Within PBE, Co2P-type FeMnP is found to have an atomic volume of 11 Å^3/atom. PbAl2GeO6 (space group P-3m1) was studied in LDA, where its atomic volume equals 11 Å^3/atom. Cd2Cu3Co3N2 (space group No. 115) ((001) biaxial strain, ε = +1.6%) was studied in r2SCAN (remark: doubtful), where its atomic volume equals 12 Å^3/atom. SnGe9Si2 (space group No. 156) ((0001) biaxial strain, ε = +2.4%) was studied in CHGNet 0.3.0 (machine-learned potential), where its atomic volume equals 24 Å^3/atom. V2S5 (space group I4/mmm) (at 1.5 GPa) was studied in PBE, where its atomic volume equals 29 Å^3/atom. NbTa2CN2 (space group No. 44) ((001) biaxial strain, ε = +1%) was studied in PBE, where its atomic volume equals 12 Å^3/atom. Sn4Se5S3 (space group No. 8) (under uniaxial strain of +0.5% in the [100] direction) was studied in PET-OMat-S+D3(BJ) (machine-learned potential), where its atomic volume equals 25 Å^3/atom. Al2PAs (space group R3m) was studied in WC, where its atomic volume equals 22 Å^3/atom. MoVSSe3 (space group No. 156) was studied in LDA (remark: doubtful), where its atomic volume equals 18 Å^3/atom. Within PBE+U, Co12Gd2P7 (space group No. 174) is found to have an atomic volume of 12 Å^3/atom. Within PET-MAD-S 1.6 (machine-learned potential), Al3Ga2YN6 (space group No. 8) is found to have an atomic volume of 12 Å^3/atom. Within PET-OMat-S (machine-learned potential), NbV2RuO8 (space group No. 8) (under uniaxial strain of +2.25% in the [001] direction) is found to have an atomic volume of 13 Å^3/atom. Cd2BiBr (space group P3m1) was studied in SevenNet-0 (machine-learned potential), where its atomic volume equals 38 Å^3/atom. Ag3AuCu2Sn2 (space group Amm2) (-2.25% biaxial strain in the (001) plane) was studied in PET-OMat-S (machine-learned potential), where its atomic volume equals 18 Å^3/atom. CdBaSbF (space group No. 129) was studied in PBEsol, where its atomic volume equals 25 Å^3/atom. As measured, it has a volume of 25.53 Å³/atom (200 K, diffraction). NbHf2Sc (space group No. 25) ((001) biaxial strain, ε = -0.75%) was studied in PBE, where its atomic volume equals 21 Å^3/atom. Within LDA, cubic ZrC (under uniaxial strain of +1.5% in the [001] direction) is found to have an atomic volume of 13 Å^3/atom. In the lab, unstrained ZrC (Fm-3m) shows a volume of 12.98 Å³/atom (298 K, diffraction). Within WC, Sn2GeC (space group No. 6) is found to have an atomic volume of 21 Å^3/atom. Within PET-OMat-S (machine-learned potential), NiCdTe2 (space group No. 8) is found to have an atomic volume of 29 Å^3/atom. Ca2SbPS6 (space group No. 225) was studied in PBE, where its atomic volume equals 22 Å^3/atom. NaCl-type YP was studied in MACE-MPA-0 (machine-learned potential), where its atomic volume equals 23 Å^3/atom. In experiments on it, the volume is 22.57 Å³/atom (diffraction). In2PAs (space group P-4m2) (+2% biaxial strain in the (110) plane) was studied in PBE, where its atomic volume equals 29 Å^3/atom. TiZrGe2 (space group No. 187) was studied in PBE, where its atomic volume equals 19 Å^3/atom. Within SevenNet-0 (machine-learned potential), InCo2Sb (space group P-6m2) (remark: doubtful: it relaxed to a cell whose proportions differ from the given one's by over 8%) is found to have an atomic volume of 17 Å^3/atom.